Computed values

We ran DFT-PBE on the (10-10) surface of NiFe in R-3m (5.8 Å film) and found that its electronic DOS in a window of about ±0.2 eV centered on the Fermi energy is 1.149 states/eV per atom, its spin polarization near E_F is -72.54 % and its max. atomic spin moment m_s is 2.904 Bohr magnetons.
When the trigonal MgCdSSe(11-20) surface in No. 156 (4.2 Å slab) is calculated with HSE06@PBE, the CBM depth below vacuum is 3.32 eV.
We ran rev-vdW-DF2 on neutral W on the Ta site (WTa) in hexagonal WTaS2Se2 in No. 187 (24-atom supercell, referenced to the pure elements) and found that its ΔE_f is 0.68 eV.
We ran PBE+D3(BJ) on a sheet of monoclinic SnGeS2Se2 in No. 6 (2 ML) and found that its avg. NN distance r_NN is 2.525 angstrom, its height difference Δz between the highest and lowest atoms is 8.905 angstrom and its average spacing between adjacent layers is 5.871 angstrom.
When a Sb-for-Cd substitution (SbCd) in trigonal Mg2CdZnTe4 in No. 156 (1/4 substitution) is calculated with rev-vdW-DF2 (remark: doubtful: the moment doesn't fit the electron count, so bands are partly filled on this k-mesh), the total spin magnetic moment of the cell is 0.755 Bohr magnetons and the max. atomic spin moment m_s is 0.177 Bohr magnetons.
When the orthorhombic Al3P2As(0 1 0) surface in No. 44 (5.9 Å slab) is calculated with DFT-PBE, the CBM depth below vacuum is 5.07 eV.
We ran revTPSS on a sheet of GeCrTe3 and found that its CBM depth below vacuum is 4.61 eV.
We ran PBE+rVV10L on a sheet of orthorhombic Sb2Se3 in No. 62 (1-layer) (remark: doubtful: it includes the strain energy of another functional's geometry) and found that its ΔE_f is -0.17 eV atom⁻¹.
When the δ-WN(11-20) surface in No. 187 (8.5 Å slab) is calculated with DFT (LDA), the surface energy γ is 2.19 J m-2.
We ran DFT-HSE06 on a Cl-for-S substitution (ClS) (4-fold site) in perovskite BaZrS3 (with 4.17% chlorine) and found that its computed largest eigenvalue gap in the neighborhood of the Fermi level is 1.137 eV, its computed energy gap between occupied and unoccupied states is 0.000 eV, its total spin magnetic moment of the cell is 1 Bohr magnetons and its max. atomic spin moment m_s is 0.170 Bohr magnetons. Experiment gives undoped BaZrS3 (distorted perovskite, Pnma) a band gap of 1.7 eV (powder, photoluminescence and diffuse reflectance).
We ran DFT-PBEsol on bcc Ta and found that its cell volume per atom is 17.7 A^3/atom. In experiments on it, the volume is 18.06 Å³/atom (diffraction).
We ran DFT-r2SCAN on a Fe-for-Ti substitution (FeTi) in trirutile-type Li2TiF6 (1/4 substitution) and found that its total spin magnetic moment of the cell is 4 Bohr magnetons and its max. atomic spin moment m_s is 3.160 Bohr magnetons.
We ran rSCAN on an As-for-P substitution (AsP) (next to 4 Ga) in tetragonal ordered Ga0.75Al0.25P in No. 115 (1/16 substitution) and found that its computed largest eigenvalue gap in the neighborhood of the Fermi level is 1.820 eV and its computed energy gap between occupied and unoccupied states is 1.820 eV.
When a sheet of Janus SnSSe (2 ML) is calculated with PBE+D3(BJ), the energy of cleavage is 0.36 J m-2.
When the cubic ordered Cs0.25Rb0.75(1 1 0) surface in No. 225 (8.0 Å slab) is calculated with DFT-PBEsol (remark: doubtful: the k-mesh, or the interpolation on it, may be too coarse), the electronic DOS in a window of about ±0.2 eV centered on the Fermi energy is 1.057 states/eV per atom.
When 1T-HfS2 in P-3m1 is calculated with PBE0@PBE, the computed min. direct gap is 3.460 eV.
When trigonal CoI2 in No. 164 is calculated with rev-vdW-DF2, the magnetization M is 0.33 μB per atom.
We ran DFT (LDA) on the orthorhombic VCoSi(0 1 0) surface in No. 62 (5.3 Å slab) (remark: doubtful: it includes the strain energy of another functional's geometry) and found that its surface energy γ is 3.48 J m-2.
We ran HSE03 on the trigonal GaInAsBi(11-20) surface in No. 156 (4.3 Å slab) and found that its VBM depth below vacuum is 5.16 eV.
When In substituting for Cd (site 2 of 3) in MgCd in P3m1 (under +1.5% of biaxial strain in the (0001) plane, 16.7% In) is calculated with WC, the electronic DOS in a window of about ±0.4 eV centered on the Fermi energy is 0.392 states/eV per atom.
We ran DFT-PBEsol on tetragonal Ba2F2ClI in No. 99 and found that its static dielectric constant is 9.1.
We ran PBE0@PBE on the (11-20) surface of CuPt-ordered InGaP2 in R3m (6.0 Å film) and found that its computed band gap is 1.86 eV. Measurements on bulk Ga0.5In0.5P (CuPt-ordered, R3m) find a band gap of 1.85 eV (298 K, ordered alloy, smallest gap observed).
We ran DFT-PBE on the (010) surface of In2GaSb2As in Cm (9.0 Å film) and found that its CBM depth below vacuum is 3.90 eV.
When the trigonal ordered Cd0.5Zn0.5O(11-20) surface in No. 156 (10.1 Å slab) is calculated with DFT-PBEsol, the avg. NN distance r_NN is 1.987 angstrom, the slab thickness between the outermost nuclei is 8.928 angstrom and the shortest interatomic distance is 1.867 angstrom.